Simulation summary

crystal  space group  case  experiment  method  remark  result
ScAlO3  R32  In substituting for Al, 1 in 8  -  PET-OMat-S (machine-learned potential)  -  substitution energy E_sub 3.76 eV
inverse spinel dicadmium stannate  Imma  N-on-O substitution (next to 3 Cd and 1 Sn), 1 out of 16  -  DFT-PBE  -  length of lattice vector a 6.500 angstrom; b lattice parameter 6.549 angstrom; unit-cell edge length c 9.591 angstrom; average of the 4 shortest interatomic distances from the doping site 2.194 angstrom; relative change in mean atomic volume 0.254 %
VSi2  -  (0001) film, about 8 Å thick, with Ti for the outermost V  -  DFT-PBE  doubtful  average nearest-neighbor distance 2.519 angstrom; distance between the outermost atomic planes 6.580 angstrom; substituent–host nearest-neighbor distance in the film 2.577 angstrom
cadmium manganese telluride (CdMn3Te4)  P-3m1  (10-10) surface plane, thickness t = 7.3 Å  -  RPBE  not the ground state  work function φ 4.55 eV
lithium metaniobate  C2/c  (001) surface plane, thickness t = 4.9 Å  -  SevenNet-0 (machine-learned potential)  -  surface energy 1.26 J/m2
TiVO4  Cmmm  (010) surface, 13.0 Å film  -  DFT-PBEsol  -  average nearest-neighbor distance 1.863 angstrom; slab thickness between the outermost nuclei 12.32 angstrom; separation of the closest pair of atoms 1.774 angstrom
InGaSeTe  Cm  -  -  DFT (LDA)  -  volume per atom 29.0 Å³/atom
α-dilithium oxide  -  (111) surface plane, thickness t = 10.5 Å  bulk Li2O (Fm-3m): band gap = 8.0 eV (single crystal)  DFT-r2SCAN  -  calculated E_gap 3.44 eV
Al7P4As3  R3m  neutral As vacancy (site 2 of 3), 42-atom cell, from the pure elements  -  PBE+D3(BJ)  doubtful: it includes the strain energy of another functional's geometry  formation energy E_f 4.03 eV
titanium tin selenide (TiSnSe4)  C2/m  2D form, thickness of 3 layers  -  DFT (LDA)  -  near-Fermi-level density of states (DOS, window half-width ≈ 0.2 eV) 0.277 states/eV per atom
SnSSe  P63mc  sheet, 1 layer  SnSSe (alloy, P-3m1): band gap = 1.59 eV (nanostructure, diffuse reflectance)  HSE06@PBE  -  calculated E_gap 1.59 eV
barium monosilicide  Cmcm  (100) surface plane, thickness t = 9.9 Å  -  r2SCAN+D3(BJ)  doubtful: it includes the strain energy of another functional's geometry  surface energy 0.97 J/m2
CSi3  P3m1  (11-20) surface plane, thickness t = 5.1 Å  -  DFT (LDA)  -  near-Fermi-level density of states (DOS, window half-width ≈ 0.2 eV) 0.475 states/eV per atom
CaGeN2  I-42d  (110) surface, 5.7 Å film  -  PBEsol+D3(BJ)  doubtful: it includes the strain energy of another functional's geometry  surface energy 1.83 J/m2
titanium niobium aluminum carbide (TiNbAlC)  P-3m1  (11-20) surface plane, thickness t = 7.7 Å  -  DFT-r2SCAN  -  near-Fermi-level density of states (DOS, window half-width ≈ 0.2 eV) 0.599 states/eV per atom
B2NP  R3m  (11-20) surface plane, thickness t = 7.3 Å  -  DFT-PBE  -  surface energy 0.49 J/m2